Calculated properties

crystal & symmetry & system & method & remark & ω$_{max}$(Γ) [cm-1] & experiment \\
\hline
Cd$_{4}$SSe$_{2}$Te & P$\bar{4}$m2 & - & GGA-PBEsol & without LO-TO splitting & 250 & - \\
Au$_{5}$Rh$_{3}$ & I$\bar{4}$m2 & - & PET-OMat-S (machine-learned potential) & without LO-TO splitting & 176 & - \\
Co2NiGeSi2 & P4/mmm & - & MACE-MPA-0 (machine-learned potential) & without LO-TO splitting & 339 & - \\
Ag2LiSbS4 & I-42m & - & GGA-PBEsol & without LO-TO splitting & 343 & - \\
O3-NaCoO2 & R-3m & -1% uniaxial strain along [1-100] & GGA-PBEsol & without LO-TO splitting & 580 & unstrained NaCoO2 (alpha, three-layer hexagonal cell, R-3m): highest zone-centre phonon = 586.4 cm⁻¹ (powder, 300 K, Raman) \\
FePd & Pmma & - & MACE-MPA-0 (machine-learned potential) & without LO-TO splitting & 216 & - \\
MgHg3Se2Te2 & Cmmm & - & MACE-MPA-0 (machine-learned potential) & without LO-TO splitting & 224 & - \\
Ru$_{2}$YGeP & I4mm & - & HSE & without LO-TO splitting & 389 & - \\